Simulation summary

| crystal | symmetry | system | method | remark | result | experimental value |
|---|---|---|---|---|---|---|
| L10 PtPd | - | - | PET-OMat-S (machine-learned potential) | without LO-TO splitting | highest zone-center phonon frequency 200 cm⁻¹ | - |
| NbRu2IrO8 | Imm2 | at 10 GPa | r2SCAN | - | computed band gap 0.00 eV | - |
| La2Lu2Si3 | P-6m2 | at 1.5 GPa | PBE | - | volume 29.8 Å³ per atom | - |
| TiNb3C2N2 | P-6m2 | - | MACE-MPA-0 (machine-learned potential) | - | bulk modulus 296 GPa | - |
| La₂NiAl₈ | P4/mmm | - | MACE-MPA-0 (machine-learned potential) | - | shear modulus (Hill average) 50.03 GPa; Young's modulus (Hill average) 120.4 GPa; elastic constant C11 144.5 GPa; elastic constant C12 34.99 GPa; elastic constant C13 35.71 GPa; elastic constant C33 110.6 GPa | - |
| Fe₆CuSn₄ | R3̄m | - | PBEsol | - | formation energy 0.10 eV per atom | - |
| quartz (silica) | P3₂21 | +1% biaxial strain in the (0001) plane | PBEsol | - | volume 13.1 Å³ per atom | unstrained SiO2 (P3221): volume 12.56 Å³/atom (diffraction) |
| TaW₂Mo₂C₅ | P3m1 | P3m1 order with 17% unlike pairs | r2SCAN | - | computed band gap 0.00 eV | - |
| ordered Na₀.₅Li₀.₅NbO₃ | R3 | at 2 GPa | PBEsol | - | static dielectric constant 40.5 | - |
| WTe₂ (tungsten ditelluride) | - | 2D sheet | PBE | without LO-TO splitting | highest zone-center phonon frequency 233 cm⁻¹ | - |
| Mn2SeTe | P-6m2 | - | r2SCAN | - | formation energy -0.74 eV per atom | - |
| cubic perovskite BiAlO3 | Pm-3m | - | HSE06@PBE | - | computed smallest direct gap 3.042 eV | - |
| SrCaAsI | Pmm2 | - | LAK | - | volume 45.3 Å³ per atom | - |
| Pd₄Pt₂Si₃ | Amm2 | - | r2SCAN+rVV10 | - | computed band gap 0.00 eV | - |
| Hf₃S₄Se₂ | - | 2D sheet | rSCAN | - | electron affinity 5.09 eV | - |
| SrAl₂Si₂ | P3̄m1 | at 1 GPa | AM05 | - | volume 21.8 Å³ per atom | - |
| Si₃GeSn₂ | Cm | -0.75% uniaxial strain along [001] | PBEsol | - | energy relative to the unstrained cell 0.483 meV/atom; uniaxial stress, positive in tension -0.798 GPa | - |
| ZnGe₂SnO₅ | P3m1 | - | r2SCAN+rVV10 | - | bulk modulus 56 GPa | - |
| ordered Ga₀.₅Al₀.₅N | P3m1 | - | RPBE | - | volume 11.4 Å³ per atom | - |
| Co₂PtRuSi₄ | Pm | - | LDA | - | formation energy -0.66 eV per atom | - |
| ordered NbW₀.₅Mo₀.₅Se₄ | Imm2 | - | PBE+D3(BJ) | - | lattice constant a 3.349 Å; lattice constant b 25.25 Å; lattice constant c 5.801 Å; density 7.427 g/cm³; mean distance to the nearest neighbour 2.561 Å | - |
| BaTaO3 | Pm-3m | - | revPBE | - | computed band gap 0.00 eV | - |
| TaVO₄ | Cmmm | +0.8% biaxial strain in the (001) plane | PBE | - | lattice constant a 6.670 Å; lattice constant b 6.795 Å; lattice constant c 3.020 Å; density 7.179 g/cm³; mean distance to the nearest neighbour 2.009 Å; shortest distance from Ta to its first shell of neighbours 2.007 Å | - |
| CoV2Se4 | C2/m | +2% uniaxial strain along [100] | r2SCAN | - | density of states within about 0.2 eV of the Fermi level 0.661 states/eV per atom; energy relative to the unstrained cell 2.642 meV/atom; uniaxial stress, positive in tension 2.437 GPa | - |
| CoNiSi₄ | P4/mmm | +1% uniaxial strain along [001] | PBE | - | mean transverse strain -0.383 % | - |
| Hf₂ZrS₄Se₂ | - | 2D sheet, +0.8% uniaxial strain along a shortest lattice vector | PBE | - | computed band gap 0.93 eV | - |
| Ge₂CO₂ | I4̄m2 | +0.5% biaxial strain in the (001) plane | PBE+D3(BJ) | - | lowest optical phonon at the zone centre (negative if imaginary) 163.0 cm⁻¹; mean electronic relative permittivity 5.099 | - |
| GeSi5N8 | Pm | -0.8% biaxial strain in the (001) plane | SevenNet-0+D3(BJ) (machine-learned potential) | - | volume 10.6 Å³ per atom | - |
| Hf₂W₃N₅ | R3̄m | - | RPBE | doubtful: it includes the strain energy of another functional's geometry | formation energy -0.49 eV per atom | - |
| ordered In₀.₄Ga₀.₄Al₀.₂As | Cm | +1% uniaxial strain along [001] | HSE06@PBE | - | computed band gap 0.83 eV | - |
| ordered Ge₀.₇₅Sn₀.₂₅ | P4̄m2 | - | MACE-MPA-0 (machine-learned potential) | - | volume 26.1 Å³ per atom | - |
| SnSi3O8 | Pmmm | +2% biaxial strain in the (001) plane, other dimensions held | CHGNet 0.3.0 (machine-learned potential) | - | energy relative to the unstrained cell 16.06 meV/atom; mean in-plane stress, positive in tension 13.61 GPa | - |